compound; space group; system; functional; remark; result; lab value
Pt2CuZn; Cmmm; -; DFT (LDA); doubtful: it includes the strain energy of another functional's geometry; energy relative to the I4/mmm structure 2.46 meV/atom; -
MgHf2Ni4Al; P-3m1; +1% biaxial strain in the (10-10) plane; DFT (r2SCAN); -; "density of states within about 0.2 eV of the Fermi level 0.590 states/eV per atom; energy relative to the unstrained cell 1.888 meV/atom; mean in-plane stress, positive in tension 2.237 GPa"; -
Pd2Ag; I4/mmm; -; DFT (r2SCAN); -; calculated band gap 0.00 eV; -
Ti2TaSn; P42/mmc; -; PET-OMat-S (machine-learned potential); -; highest zone-centre vibration of the computed cell 304.8 cm⁻¹; -
ZrRuFeSn; P-43m; -; PBEsol+DMFT; -; calculated band gap 0.00 eV; -
MgCu2TiTe4; I-4; -; hybrid DFT (HSE06); doubtful; hole mass (harmonic mean over directions) 0.830 m_e; -
Nb2PtAg3; Pmm2; -; DFT-PBEsol; -; density of states within about 0.2 eV of the Fermi level 0.460 states/eV per atom; -
ZrTi4Se10; P-3m1; at 2 GPa; HISS; doubtful; calculated band gap 0.29 eV; -
Sb4SSeTe4; -; freestanding sheet, -1% uniaxial strain along a shortest lattice vector; DFT-PBEsol; -; calculated smallest direct gap 0.834 eV; -
YScAu2Pb2; P3m1; -; rev-vdW-DF2; -; formation energy -0.55 eV per atom; -
Mg2Ga2S2Se3; P-3m1; -; SevenNet-l3i5+D3(BJ) (machine-learned potential); without LO-TO splitting; highest zone-center phonon frequency 417 cm⁻¹; -
HgZnSTe; R3m; -; WC; -; calculated band gap 0.00 eV; -
ZrSn3S4Te4; C2; -; MACE-MPA-0 (machine-learned potential); -; bulk modulus 25 GPa; -
HgTa2O6; P42/mnm; -; hybrid DFT (HSE06); -; "lattice constant a 4.895 Å; lattice constant c 9.561 Å; density 9.546 g/cm³; mean distance to the nearest neighbour 2.009 Å; shortest distance from Ta to its first shell of neighbours 1.965 Å; longest distance from Ta to its first shell of neighbours 2.017 Å"; -
MoRhCo6; P4/mmm; -; DFT (LDA); -; "density of states within about 0.2 eV of the Fermi level 1.574 states/eV per atom; spin polarisation near the Fermi level 8.93 %; largest spin moment on one atom 1.029 μB"; -
CoNi3SiGe; P3m1; -; MACE-MPA-0 (machine-learned potential); -; lowest optical phonon at the zone centre (negative if imaginary) 92.11 cm⁻¹; -
MnFe2Si; P42/mmc; -; DFT-PBEsol; -; "density of states within about 0.4 eV of the Fermi level 0.898 states/eV per atom; spin polarisation near the Fermi level 74.08 %; largest spin moment on one atom 2.492 μB; energy relative to the Fm-3m order 86.04 meV/atom"; -
HfRuRhIn; P42/mmc; -; r²SCAN-L; doubtful: it includes the strain energy of another functional's geometry; energy relative to the F-43m order -2.986 meV/atom; -
Ta7VAu4; I4mm; -; DFT (r2SCAN); -; calculated band gap 0.00 eV; -
NbPt; Pnma; -; DFT (r2SCAN); -; formation energy -0.62 eV per atom; -
Mo2Co; I4/mcm; -2.25% uniaxial strain along [110]; WC; -; density of states within about 0.2 eV of the Fermi level 1.096 states/eV per atom; -
Pt2AgCu3; P4/mmm; -; r²SCAN+rVV10; -; density of states within about 0.2 eV of the Fermi level 0.447 states/eV per atom; -
Co2NiSi2; R3m; -; PET-OMat-S (machine-learned potential); -; "elastic constant C44 66.48 GPa; Poisson's ratio (Hill average) 0.341; longitudinal speed of sound in a polycrystal 6.374 km/s; transverse speed of sound in a polycrystal 3.131 km/s; elastic Debye temperature 472.1 K"; -
Ti2Sn; P63/mmc; +1.2% shear strain between [1-100] and [0001]; PET-MAD-S 1.6 (machine-learned potential); -; "energy relative to the unstrained cell 0.465 meV/atom; shear stress 0.685 GPa"; -
CoNiIn12; I4/mmm; +0.75% biaxial strain in the (110) plane; DFT-PBEsol; -; "density of states within about 0.4 eV of the Fermi level 0.556 states/eV per atom; mean in-plane stress, positive in tension 0.570 GPa"; -
LiCa2RuO6; I4/m; +0.8% uniaxial strain along [110]; hybrid DFT (HSE06); doubtful: the cells may differ in a second way, such as a distortion that only some of them made, so their differences needn't come from the stated change; "largest spin moment on one atom 0.562 μB; energy relative to the unstrained cell -19.45 meV/atom; uniaxial stress, positive in tension -0.077 GPa"; -
zinc metastannate; R32; -; DFT-PBEsol; -; volume 11.4 Å³ per atom; -
cesium hexabromotungstate(IV); Fm-3m; -; DFT-PBEsol; -; volume 32.6 Å³ per atom; volume = 34.34 Å³/atom (diffraction)
PbSb3; R-3m; -; SCAN+rVV10; -; calculated band gap 0.00 eV; -
Hg3ZnSe4; Amm2; +1% biaxial strain in the (100) plane; DFT (r2SCAN); -; volume 28.1 Å³ per atom; -
TcPt3O6; Cmmm; -; MACE-MPA-0 (machine-learned potential); without LO-TO splitting; highest zone-center phonon frequency 497 cm⁻¹; -
Y2ScInAs4; I-4m2; -; PET-MAD-S 1.6 (machine-learned potential); -; lowest optical phonon at the zone centre (negative if imaginary) 16.25 cm⁻¹; -